First-principles data

- triclinic Cu1 Mn1 O2 (space group P-1), external pressure of 5 GPa: HSE06 theoretical band gap 2.1 eV
- trigonal Al1 Cu2 In1 O4 (space group P-3m1), in the unit cell of Cu₂GaAlO₄: HSE06 theoretical band gap 2.2 eV
- Li2Br3 (space group R-3c), on the lattice of Li2I3: AM05 theoretical band gap 0.0 eV
- monoclinic Ag3 In3 Li2 (space group Cm), +3% equibiaxial strain in (001), other strain components zero: PBE+D3(BJ) theoretical band gap 0.0 eV
- trigonal Mo4 S7 Se1 (space group P3m1): optB88-vdW theoretical band gap 0.6 eV
- HfTi3O8 (space group Cm), -2.4% biaxial strain in the (001) plane: WC theoretical band gap 3.0 eV
- Cd4ZnSeS4 (space group Cm): HSE06@PBE theoretical band gap 1.9 eV
- trigonal Hf1 S1 Se1 (space group P3m1), -3% (0001) biaxial strain: PBE0 theoretical band gap 1.4 eV
- rhombohedral Mg1 O3 Zn2 (space group R3), +0.8% (0001) biaxial strain: PBEsol theoretical band gap 1.4 eV [experiment: Mg1 O3 Zn2 (alloy, P63mc): band gap 3.99 eV (film, optical transmission)]
- orthorhombic Al8 Cu2 Ir1 Ni5 (space group Cmmm), -1.2% [100] uniaxial strain: PBE theoretical band gap 0.0 eV
- alpha-quartz SiO₂ (space group P3₂21), +0.8% (0001) biaxial strain: PBEsol theoretical band gap 5.8 eV [experiment: SiO2 (P3221): optical gap 8.5 eV (the onset of absorption, not the exciton's peak, at 80 K, by optical absorption, on a single crystal)]
- monoclinic Nb2 O8 Ta1 V1 (space group P2/m), -2% [100] uniaxial strain: PBE theoretical band gap 0.0 eV
- InGaSb2 (space group P3m1), -1% biaxial strain in the (0001) plane: PBE theoretical band gap 0.0 eV [experiment: unstrained Ga0.5In0.5Sb (alloy, F-43m): band gap 0.43 eV]
- trigonal Cd2 S2 Se1 Zn1 (space group P3m1): PBE theoretical band gap 1.0 eV
- D022 TiAl3 (space group I4/mmm), -1.5% biaxial strain in the (001) plane: PBEsol theoretical band gap 0.0 eV [experiment: unstrained TiAl3 (phase not stated): band gap 0 eV (metallic, no gap)]
- In1 N1, -1.2% (0001) biaxial strain: PBEsol theoretical band gap 0.0 eV [experiment: unstrained In1 N1 (wurtzite, P63mc): band gap 0.69 eV (0 K)]